Computed values

Task: estimate the GGA-PBEsol result for β-Al2TiO5 (uniaxially strained by +2% along [001]).
Answer: theoretical smallest direct gap 3.307 eV

Experimentally, S (R-3) at ambient pressure has a volume of 23.56 Å³/atom (183 K, diffraction).
Task: estimate the r2SCAN+D3(BJ) result for rhombohedral S (R-3, No. 148) (0.5 GPa).
Answer: volume 22.3 Å³/atom

Q: What does BEEF-vdW give for Y2ZnIn (Amm2, No. 38)?
A: The theoretical band gap is 0.00 eV.

Q: What does PET-OMAD-S (machine-learned potential) give for TlAgCdS2 (P2/c, No. 13)?
A: The formation energy is -0.31 eV/atom.